[HSE03] PbAu2ZnGa (space group P3m1): volume per atom = 22.2 Å^3/atom
[SCAN] orthorhombic ZrNi2Si2 (space group Fmmm, no. 69): volume per atom = 13.4 Å^3/atom; vs measured: ZrNi2Si2 (I4/mmm): volume 13.61 Å³/atom (diffraction)
[PET-OMAD-S (machine-learned potential)] tetragonal CGe2Si5 (space group I-42m, no. 121): volume per atom = 17.5 Å^3/atom
[SOGGA] cubic CaMgAgEu (space group F-43m, no. 216) (remark: not the ground state): volume per atom = 26.9 Å^3/atom
[MS-PBEl] Y2SbSe (space group C2/m): volume per atom = 27.0 Å^3/atom
[PET-MAD-S 1.6+D3(BJ) (machine-learned potential)] orthorhombic SiSe2, at 1 GPa: volume per atom = 26.3 Å^3/atom; vs measured: SiSe2 (Ibam) at ambient pressure: volume 28.28 Å³/atom (diffraction)
[PET-OMat-S (machine-learned potential)] Heusler TiRu2Sn (space group Fm-3m, no. 225): volume per atom = 15.6 Å^3/atom
[hybrid DFT (HSE06)] monoclinic La2Al2S (space group C2/m, no. 12): volume per atom = 25.4 Å^3/atom
[DFT (r2SCAN)] tetragonal CaCu2GaAl (space group I-4m2, no. 119): volume per atom = 17.5 Å^3/atom
[PET-OMat-S (machine-learned potential)] tetragonal VWMo2Si8 (space group P4/mmm, no. 123): volume per atom = 13.4 Å^3/atom
[DFT (r2SCAN)] CaInAlCl4F2 (space group C2): volume per atom = 24.7 Å^3/atom
[DFT-PBEsol] hexagonal Ti3ZnN (space group P6_3/mmc, no. 194): volume per atom = 13.3 Å^3/atom